DFT results

Task: estimate the PBEsol result for Sr3Mn2O8 (R-3m).
Answer: volume 13.4 Å³/atom

Q: What does MACE-MPA-0 (machine-learned potential) give for Au3AgZn2 (P4/mmm) (with the lattice vectors of Au3AgCu2)?
A: The lowest optical phonon at the zone centre (negative if imaginary) is 46.75 cm⁻¹.

Q: What does optB88-vdW give for CaPd2Pb (Immm)?
A: The volume is 20.8 Å³/atom.

Q: What does HSEsol give for ZnYSn2 (P4/mmm)?
A: The shear modulus (Hill average) is 24.98 GPa, the Young's modulus (Hill average) is 67.12 GPa, the elastic constant C11 is 96.33 GPa, the elastic constant C12 is 67.88 GPa, the elastic constant C13 is 52.36 GPa and the elastic constant C33 is 106.2 GPa.

Task: estimate the HSE06 result for LaAuZnSb2 (P3m1).
Answer: formation energy -0.71 eV/atom

Task: estimate the HSE06 result for beta-PbO2 (P42/mnm) (+2.4% biaxial strain in the (100) plane).
Answer: energy relative to the unstrained cell 7.622 meV/atom and mean in-plane stress, positive in tension 3.850 GPa

Task: estimate the PET-OMAD-S (machine-learned potential) result for SnZrBr6 (R-3) (remark: without LO-TO splitting).
Answer: highest zone-center phonon frequency 195 cm-1

Q: What does HISS give for Pd2AgAu (P2/m) (remark: without LO-TO splitting)?
A: The highest zone-center phonon frequency is 199 cm-1.

Task: estimate the r2SCAN+D4+SOC result for BeMgCd2Te4 (Cm) (remark: doubtful: it includes the strain energy of another functional's geometry).
Answer: energy of mixing from BeCd3Te4 and BeMg3Te4 in the Cm structure 4.481 meV/atom

Q: What does PET-OMat-S (machine-learned potential) give for NiAu3Al8 (Pm-3m)?
A: The volume is 17.7 Å³/atom.

Task: estimate the SevenNet-0+D3(BJ) (machine-learned potential) result for In2AlP2As (Cm) (at 1.5 gigapascals) (remark: without LO-TO splitting).
Answer: highest zone-center phonon frequency 400 cm-1

Q: What does LDA give for Cu2CdSnSe3S (Cm) (remark: doubtful: it includes the strain energy of another functional's geometry)?
A: The formation energy is -0.36 eV/atom.

Q: What does PBEsol give for ZrMo3CN (Imm2)?
A: The volume is 12.7 Å³/atom.

Task: estimate the RS-DDH result for AgAlSe2 (P-4m2) (+1.5% isotropic strain within the (001) plane).
Answer: calculated smallest direct gap 1.695 eV
Experiment gives unstrained AgAlSe2 (I-42d) a band gap of 2.55 eV.

Q: What does r2SCAN+rVV10 give for ZrPt6Si4 (P-6m2) (on the lattice of ZrNi6Si4) (remark: doubtful: the average over energy may be far from the value at the Fermi level itself, and can even change the other way)?
A: The density of states within about 0.4 eV of the Fermi level is 0.314 states/eV per atom.

Q: What does mBEEF give for VTa2NbC4 (P4/mmm)?
A: The formation energy is -0.53 eV/atom.